DFT results

With HSE06, we obtain for tetragonal NbLaNaKO<sub>5</sub> [P4/nmm] a high-frequency dielectric constant ε<sub>∞</sub> of 3.24, a refractive index n of 1.80, an optical anisotropy Δn of 0.054, a below-gap reflectance of 0.082 and an electronic polarizability α<sub>e</sub> of 14.2 Å³ per formula unit.
Calculations on cubic MoZnSr<sub>2</sub>O<sub>6</sub> [Fm-3m] with r2SCAN (remark: has imaginary modes) yield a high-frequency dielectric constant ε<sub>∞</sub> of 4.78, a refractive index n of 2.19, an optical anisotropy Δn of 0.000, a below-gap reflectance of 0.139, an electronic polarizability α<sub>e</sub> of 16.6 Å³ per formula unit and a maximum polar-mode LO frequency ω<sub>LO</sub> of 773 cm-1.
With HSE06, we obtain for Sr6P3N [R-3] a high-frequency dielectric constant ε<sub>∞</sub> of 5.72, a refractive index n of 2.39, an optical anisotropy Δn of 0.020, a below-gap reflectance of 0.168 and an electronic polarizability α<sub>e</sub> of 45.6 Å³ per formula unit.
With r2SCAN, we obtain for orthorhombic ScY<sub>3</sub>O<sub>6</sub> [Cmc2<sub>1</sub>] a high-frequency dielectric constant ε<sub>∞</sub> of 4.04, an ionic dielectric constant of 11.9, a refractive index n of 2.01, an optical anisotropy Δn of 0.056, a below-gap reflectance of 0.112 and an electronic polarizability α<sub>e</sub> of 16.2 Å³ per formula unit.
Calculations on monoclinic AgGeSbO<sub>5</sub> [C2/c] with r2SCAN yield a high-frequency dielectric constant ε<sub>∞</sub> of 3.96, an ionic dielectric constant of 6.33, a refractive index n of 1.99, an optical anisotropy Δn of 0.059, a below-gap reflectance of 0.109 and an electronic polarizability α<sub>e</sub> of 12.1 Å³ per formula unit.
Calculations on GaTiTaO6 [P42nm] with HSE06 yield a high-frequency dielectric constant ε<sub>∞</sub> of 4.97, a refractive index n of 2.23, an optical anisotropy Δn of 0.135, a below-gap reflectance of 0.145 and an electronic polarizability α<sub>e</sub> of 13.1 Å³ per formula unit.
With r2SCAN and r2SCAN+rVV10, we obtain for monoclinic PaOBr<sub>3</sub> [C2/m] a high-frequency dielectric constant ε<sub>∞</sub> of 4.13, an ionic dielectric constant of 4.72, a refractive index n of 2.03, an optical anisotropy Δn of 0.163, a below-gap reflectance of 0.116 and an electronic polarizability α<sub>e</sub> of 17.5 Å³ per formula unit.
With HSE06, we obtain for BaCo(CO3)F2 [P63] a high-frequency dielectric constant ε<sub>∞</sub> of 2.78, a refractive index n of 1.67, an optical anisotropy Δn of 0.116, a below-gap reflectance of 0.063 and an electronic polarizability α<sub>e</sub> of 8.97 Å³ per formula unit.
Calculations on trigonal GaAgCaF<sub>6</sub> [P-31c] with HSE06 yield a high-frequency dielectric constant ε<sub>∞</sub> of 2.16, a refractive index n of 1.47, an optical anisotropy Δn of 0.034, a below-gap reflectance of 0.036 and an electronic polarizability α<sub>e</sub> of 8.68 Å³ per formula unit.
Calculations on rhombohedral LaSrPS [R3m] with HSE06 yield a high-frequency dielectric constant ε<sub>∞</sub> of 6.86, a refractive index n of 2.62, an optical anisotropy Δn of 0.195, a below-gap reflectance of 0.200 and an electronic polarizability α<sub>e</sub> of 17.5 Å³ per formula unit.
As measured, Sn2P2S6 (Pc) has a refractive index of 2.8 (single crystal, at 1313 nm). With HSE06, we obtain for rhombohedral Sn<sub>2</sub>P<sub>2</sub>S<sub>6</sub> [R-3] a high-frequency dielectric constant ε<sub>∞</sub> of 7.08, a refractive index n of 2.66, an optical anisotropy Δn of 0.782, a below-gap reflectance of 0.206 and an electronic polarizability α<sub>e</sub> of 38.4 Å³ per formula unit.
Measurements on TeO2 (P41212) find a refractive index of 2.26 (at 633 nm). Measurements on TeO2 (alpha, tetragonal paratellurite, P41212) find an electronic permittivity of 5.38 (single crystal, along c, 300 K, FT-IR reflectance). Measurements on TeO2 (tellurite, Pbca) find a size of the birefringence of 0.35 (single crystal, at 671 nm). With HSE06, we obtain for TeO2 [C2] a high-frequency dielectric constant ε<sub>∞</sub> of 4.26, a refractive index n of 2.07, an optical anisotropy Δn of 0.356, a below-gap reflectance of 0.121 and an electronic polarizability α<sub>e</sub> of 5.94 Å³ per formula unit.
When BiF3 (phase not stated) is measured, the refractive index is 1.74 (at 589 nm). Calculations on BiF3 [P-3c1] with HSE06 yield a high-frequency dielectric constant ε<sub>∞</sub> of 3.47, a refractive index n of 1.86, an optical anisotropy Δn of 0.009, a below-gap reflectance of 0.091 and an electronic polarizability α<sub>e</sub> of 5.54 Å³ per formula unit.
Calculations on monoclinic ThIn<sub>2</sub>Br<sub>6</sub> [C2/c] with HSE06 yield a high-frequency dielectric constant ε<sub>∞</sub> of 4.77, a refractive index n of 2.18, an optical anisotropy Δn of 0.049, a below-gap reflectance of 0.138 and an electronic polarizability α<sub>e</sub> of 37.9 Å³ per formula unit.
Calculations on ScSnTaO6 [P42nm] with HSE06 yield a high-frequency dielectric constant ε<sub>∞</sub> of 4.23, a refractive index n of 2.06, an optical anisotropy Δn of 0.113, a below-gap reflectance of 0.119 and an electronic polarizability α<sub>e</sub> of 13.3 Å³ per formula unit.
With HSE06, we obtain for O1-CoO2 [P-3m1] a high-frequency dielectric constant ε<sub>∞</sub> of 8.28, a refractive index n of 2.88, an optical anisotropy Δn of 1.462, a below-gap reflectance of 0.235 and an electronic polarizability α<sub>e</sub> of 5.00 Å³ per formula unit.